When BBO (BaB2O4) [R3c] is calculated with r²SCAN, the volume is 13.8 Å³/atom. In experiments on BaB2O4 (R3c), the volume is 13.73 Å³/atom (293 K, diffraction).
When CsPo2Sb [P21/c] is calculated with r2SCAN+rVV10, the volume is 43.3 Å³/atom.
We ran r²SCAN on a random alloy of LaLu0.5Rh0.5O3 [Pnma] and found that its volume is 13.5 Å³/atom.
We ran r2SCAN+U on a random alloy of Fe0.75Sc0.25F3 [R-3c] and found that its volume is 13.4 Å³/atom.
When HZO (HfZrO4) [Cmmm] is calculated with r²SCAN, the volume is 12.7 Å³/atom.
When sodium gallium hydride (NaGaH4) [Cmcm] is calculated with r²SCAN, the volume is 13.0 Å³/atom. When NaGaH4 (Cmcm) is measured, the volume is 13.32 Å³/atom (diffraction).
When the cerium sulfide Ce3S4 [I-43d] is calculated with r²SCAN, the volume is 23.4 Å³/atom.
We ran r2SCAN+rVV10 on F12RaSb2 [C2] and found that its volume is 15.8 Å³/atom.
When AgO8S2Se [C2/m] is calculated with r2SCAN+rVV10, the volume is 13.4 Å³/atom.
When KTlHgS2 [P2/c] is calculated with r2SCAN+rVV10, the volume is 30.5 Å³/atom.
We ran r²SCAN on a random alloy of Mo1.25Ta3.75Si3 [I4/mcm] and found that its volume is 15.4 Å³/atom.
We ran r²SCAN on Co2NiIrAl4 [R-3m] and found that its volume is 12.2 Å³/atom.